{"formula": "VMoPt4", "sg": "Pmmm", "xc": "r2SCAN+rVV10", "volume per atom [Å³/atom]": 15}
{"formula": "ZnAuCuGeTe4", "sg": "I-4, No. 82", "xc": "DFT (PBEsol)", "volume per atom [Å³/atom]": 28}
{"formula": "AlWTa", "sg": "Fmm2, No. 42", "xc": "DFT (PBEsol)", "volume per atom [Å³/atom]": 16}
{"formula": "MoPt2Au", "sg": "P4/mmm", "xc": "DFT-LDA", "volume per atom [Å³/atom]": 15}
{"formula": "GaCo2Ge", "sg": "Fm-3m, No. 225", "xc": "PET-OMat-S (machine-learned potential)", "volume per atom [Å³/atom]": 12}
{"formula": "beta-BeO", "case": "biaxial ε∥ = -1%, (110) plane", "xc": "PET-OMat-S (machine-learned potential)", "volume per atom [Å³/atom]": 7, "measured": "unstrained BeO (P42/mnm): volume 6.97 Å³/atom (diffraction)"}
{"formula": "Ag2BaTe2", "sg": "P-3m1, No. 164", "xc": "PET-OMat-S (machine-learned potential)", "volume per atom [Å³/atom]": 32}
{"formula": "SnAgHf4N2", "sg": "P-6m2, No. 187", "xc": "PET-OMat-S (machine-learned potential)", "volume per atom [Å³/atom]": 17}
{"formula": "PdMg2H4", "sg": "I4/mmm, No. 139", "xc": "DFT (PBEsol)", "volume per atom [Å³/atom]": 9}
{"formula": "Y3Sb2Se", "sg": "P-3m1, No. 164", "xc": "TM", "volume per atom [Å³/atom]": 27}
{"formula": "Pd3Ge2", "sg": "P-3m1, No. 164", "xc": "r2SCAN meta-GGA", "volume per atom [Å³/atom]": 16}
{"formula": "As2O3", "sg": "P31c, No. 159", "case": "P = 2.5 GPa", "xc": "MACE-MPA-0 (machine-learned potential)", "volume per atom [Å³/atom]": 15, "measured": "As2O3 (P21/c) at ambient pressure: volume 15.30 Å³/atom (diffraction)"}